Calculated properties

Ti2CO2 (space group I-4m2, tetragonal), uniaxial [100] strain of +2% / PET-MAD-S 1.6 (machine-learned potential) / energy relative to the unstrained structure: 2.689 meV per atom / longitudinal stress in uniaxial tension (+) or compression (−): 3.332 GPa
Cs2LiYCl6 (space group P4/mmm, tetragonal), P4/mmm configuration, 67% heteroatomic pairs / PET-MAD-S 1.6 (machine-learned potential) / mean atomic volume: 29.5 Å³ per atom; vs experiment: Cs2LiYCl6 (Fm-3m): volume = 28.82 Å³/atom (diffraction)
Pb4Nb2O9 (space group P-3m1) / SevenNet-l3i5 (machine-learned potential) / ΔEf: -1.75 eV per atom
Fe5Pt2 (space group C2/m, monoclinic) / DFT-PBEsol / ΔEf: 0.00 eV per atom
stannite CuZn2GaS4, uniaxial [001] strain of -1% / DFT-r2SCAN / CBM effective mass: 0.19 m0
AgCuZn2 (space group P4/mmm, tetragonal) / DFT-PBE / lattice constant a: 3.018 Å / cell length c: 6.418 Å / crystal density: 8.584 g cm⁻³ / mean nearest-neighbor separation: 2.622 Å
SnSi2 (space group P6/mmm, hexagonal) / MS2 (remark: doubtful: it includes the strain energy of another functional's geometry) / relative total energy (P3m1 phase taken as zero): 361.3 meV per atom
HfTiCN (space group R3m, rhombohedral) / PET-OMat-S (machine-learned potential) / ΔEf: -1.38 eV per atom